orthorhombic lithium indium diselenide, for T = 300 K | r2SCAN+rVV10 | lattice thermal conductivity (kL) 5.1 W m⁻¹ K⁻¹ | kL (no isotope scattering) 5.2 W m⁻¹ K⁻¹ | lattice contribution to the thermal conductivity with 100 nm grains 2.6 W m⁻¹ K⁻¹ | phonon thermal diffusivity 3.4 mm²/s | volumetric heat capacity at constant volume 1.47 MJ/(m³ K) | heat-capacity-weighted anharmonic linewidth-to-frequency ratio in percent 1.2; vs experiment: thermal conductivity = 4.9 W/(m K) (295 K)
MnCrTiP3O12 [R3c] | r2SCAN+U and HSE06 | maximum longitudinal piezoelectric stress coefficient 0.16 C/m² | largest longitudinal piezoelectric modulus d 0.9 pC/N | maximum shear piezoelectric charge constant 1.7 pC/N | absolute value of the hydrostatic piezoelectric modulus dh 0.7 pC/N | effective g33 along the optimum direction 10.3 mV m/N | maximum thickness-mode electromechanical coupling coefficient k_t² 0.1 %
Be2ZnS3 [Fdd2], S 2p3/2 core-level photoemission | hybrid DFT (HSE06) | EB measured from E_VBM 160.38 eV
AlGaZnTe4 [I-4] | r2SCAN+rVV10 and r2SCAN | Fröhlich coupling constant α for electrons 0.360 | polaron binding energy for electrons 9.8 meV | m*_pol (electron) 0.34 mₑ | valence-band Fröhlich constant 0.438 | polaron binding energy for holes 12 meV | m* (hole polaron) 0.47 mₑ
BeGeN2 [Pna21] | DFT (r2SCAN) | vibrational frequency with the highest IR intensity 677 cm-1 | absolute infrared intensity of the most intense band 848 km/mol | total IR intensity 3907 km/mol | wavenumber of the highest-lying longitudinal polar phonon 933 cm-1
chromium(II) fluoride [P21/c] | hybrid DFT (HSE06) | ε_inf 2.42 | index of refraction (n) 1.56 | optical birefringence 0.017 | sub-bandgap reflectance 0.047 | electronic contribution to the polarizability 3.01 Å³ per formula unit; vs experiment: refractive index = 1.511 (at 589 nm, middle principal value)
ordered BaAgSb0.5P0.5 [P-6m2], p-type carriers | r2SCAN + SOC (remark: The undoped crystal's own electrons and holes change the coefficient by 10 μV/K or more up to 10¹⁸ per cm³ at 300 K, up to 10¹⁹ at 600 K and up to 10²⁰ at 900 K, and the second set's often at heavier doping and lower temperature too. Those values hang on the gap, and on giving electrons and holes the same relaxation time. r2SCAN usually makes a gap too narrow. HSE06 gives these bands a gap of 0.38 eV) | peak relaxation-time-normalized power factor at 300 K with S at least 100 μV K⁻¹ in absolute value 2.1 ×10¹⁰ W/(m K² s) | peak relaxation-time-normalized power factor at 600 K with S at least 100 μV K⁻¹ in absolute value 10 ×10¹⁰ W/(m K² s) | peak relaxation-time-normalized power factor at 900 K with S at least 100 μV K⁻¹ in absolute value 20 ×10¹⁰ W/(m K² s)
orthorhombic tungsten diphosphide | PBEsol + SOC | Drude plasma frequency 2.3 eV | Fermi-surface rms of the electron group velocity 0.38 ×10⁶ m/s | D(EF) including both spins 0.20 per eV per atom | λ 0.21 | electron-phonon coupling parameter for transport 0.19 | phonon energy ħω where cumulative λtr(ω) reaches λtr/2 31 meV
strontium orthoplumbate [Pbam] | DFT (r2SCAN) | r.m.s. amplitude of vibration of strontium parallel to the a axis at 298 K 0.074 Å | root-mean-square displacement of strontium atoms along b at 298 K 0.089 Å | rms displacement of Sr along c at 298 K 0.074 Å | r.m.s. amplitude of vibration of lead parallel to the a axis at 298 K 0.074 Å | root-mean-square displacement of lead atoms along b at 298 K 0.065 Å | rms displacement of Pb along c at 298 K 0.066 Å
MnBO3 [C2/c] | r2SCAN+U | heat of formation -2.35 eV per atom
ScLaGe2O7 [C2] | DFT (r2SCAN) | Kurtz–Perry effective second-harmonic generation coefficient dKP 0.88 pm/V | d_max for E(2ω) ∥ E(ω) 1.50 pm/V | Miller's rule coefficient Δ 0.052 pm/V
orthorhombic ditungsten carbide | DFT (r2SCAN) | superconducting gap Δ 1.1 meV | relative spread of the superconducting gap 24 % | London magnetic penetration depth 52 nm | SC coherence length (ξ) 57 nm | γ (with electron-phonon mass enhancement) 5.9 mJ/(K² mol of formula units) | D(EF) including both spins 0.47 per eV per atom